Computed values

Q: What does LAK give for CaPb2TeO6 in Fm-3m?
A: The computed band gap is 3.1 eV.

Task: estimate the PBE result for CsAu3S2 in P-3m1.
Answer: formation energy -0.5 eV/atom

Task: estimate the PBE result for cubic MgAg2In in Fm-3m (uniaxial [111] strain of -3%).
Answer: lattice constant a 6.730 Å, density 7.740 g/cm³, mean distance to the nearest neighbour 2.838 Å, shortest distance from Ag to its first shell of neighbours 2.832 Å, longest distance from Ag to its first shell of neighbours 2.941 Å and mean transverse strain 0.595 %

Q: What does PBE give for InAlPAs in R3m?
A: The formation energy is -0.4 eV/atom.

Task: estimate the r2SCAN result for monoclinic Sn3SeTe2 in C2/m (uniaxial [010] strain of -1.6%).
Answer: volume 30 Å³/atom

Q: What does PBE give for SnGe2Se3 in C2/m (+1.5% biaxial strain in the (010) plane)?
A: The lattice constant a is 21.60 Å, the lattice constant b is 4.065 Å, the lattice constant c is 7.243 Å, the density is 5.546 g/cm³, the mean distance to the nearest neighbour is 2.828 Å and the shortest distance from Sn to its first shell of neighbours is 2.903 Å.

Task: estimate the PET-OMAD-S+D3(BJ) (machine-learned potential) result for hexagonal AlBNSb in P-6m2.
Answer: bulk modulus 98 GPa

In the lab, CsCl (Fm-3m) shows a density of 3.23 g/cm³ (halite type, high-temperature phase) and a = 7.11 Å (β (rock salt), above 730 K).
Q: What does PBEsol give for beta-CsCl?
A: The density is 3.409 g/cm³, the mean distance to the nearest neighbour is 3.448 Å, the lattice constant a is 6.897 Å and the mean distance from the Cs site to its 6 nearest neighbours is 3.448 Å.

Task: estimate the LDA result for hexagonal Ti3NbAl2C2 in P-6m2.
Answer: density 4.852 g/cm³, mean distance to the nearest neighbour 2.276 Å, lattice constant a 3.022 Å and lattice constant c 27.22 Å

Task: estimate the PBE result for tetragonal SrAg2Si2 in I4/mmm (pressure: 2 GPa).
Answer: density of states within about 0.2 eV of the Fermi level 0.291 states/eV per atom

Experimentally, unstrained ZrN (Fm-3m) has a volume of 11.99 Å³/atom (diffraction).
Task: estimate the SCAN result for cubic ZrN (+1.5% biaxial strain parallel to (001)).
Answer: volume 12 Å³/atom

Task: estimate the CHGNet 0.3.0 (machine-learned potential) result for L12 YIn3.
Answer: shear modulus (Hill average) 5.10 GPa, Young's modulus (Hill average) 14.79 GPa, elastic constant C11 53.79 GPa, elastic constant C12 45.45 GPa, elastic constant C44 5.84 GPa and Poisson's ratio (Hill average) 0.449

Q: What does PBE give for tetragonal K2PtBr4 in P4/mmm (+1.6% biaxial strain parallel to (001))?
A: The electron effective mass is 0.79 m_e.

Task: estimate the LDA result for tetragonal MnFe2Ni3 in P4/mmm.
Answer: density of states within about 0.2 eV of the Fermi level 1.174 states/eV per atom, spin polarisation near the Fermi level -17.09 % and largest spin moment on one atom 2.130 μB

Task: estimate the PBE result for AgBi2 in P6/mmm.
Answer: density of states within about 0.2 eV of the Fermi level 0.454 states/eV per atom and mean Fermi velocity 9.032 10⁵ m/s

Task: estimate the PBEsol result for tetragonal WTeO6 in P4/mmm.
Answer: lowest optical phonon at the zone centre (negative if imaginary) -119.1 cm⁻¹

Task: estimate the RPBE result for tetragonal BaPbTi2O6 in P4/mmm (fixed SrPbTi2O6 cell) (remark: doubtful).
Answer: electron effective mass 0.65 m_e

Task: estimate the PBE result for AlB2-type ScB2 in P6/mmm (pressure: 3 GPa).
Answer: density of states within about 0.2 eV of the Fermi level 0.307 states/eV per atom, mean Fermi velocity 6.015 10⁵ m/s, Drude plasma energy (mean over directions) 5.592 eV, Drude plasma energy (in the basal plane) 5.724 eV, Drude plasma energy (along c) 5.316 eV and resistivity times mean free path, ρλ (mean over directions) 9.909 10⁻¹⁶ Ω m²

Task: estimate the LDA result for orthorhombic InGaAlSb3 in Imm2.
Answer: volume 30 Å³/atom

Q: What does PET-OMat-S (machine-learned potential) give for monoclinic ordered Sn0.5Ge0.5Sb2Se4 in Cm?
A: The volume is 29 Å³/atom.

Task: estimate the r2SCAN result for an atomically thin sheet of BiSb3Te6.
Answer: ionization potential 5.3 eV

As measured, SiO2 (P3221) has a C33 of 107.2 GPa (quartz, single crystal, 293 K), a C44 of 58.26 GPa (α-quartz), a longitudinal speed of sound of 6.05 km/s (quartz, isotropic average), a transverse speed of sound of 4.09 km/s (295 K, Voigt-Reuss-Hill average of measured elastic constants) and a Debye temperature of 570 K (α-quartz, 298 K, from elastic constants).
Task: estimate the PBEsol result for α-quartz SiO2 in P3221.
Answer: elastic constant C33 95.56 GPa, elastic constant C44 52.99 GPa, longitudinal speed of sound in a polycrystal 5.722 km/s, transverse speed of sound in a polycrystal 3.860 km/s and elastic Debye temperature 535.4 K

Q: What does MACE-MPA-0 (machine-learned potential) give for tetragonal LaNdCuO4 in I4mm (-2.4% strain along the [110] axis, no transverse cell relaxation)?
A: The energy relative to the unstrained cell is 7.256 meV/atom and the uniaxial stress, positive in tension is -6.883 GPa.

Task: estimate the PBEsol result for trigonal ordered Mg0.25Zn0.75S in P3m1 (+0.75% biaxial strain parallel to (0001)).
Answer: volume 20 Å³/atom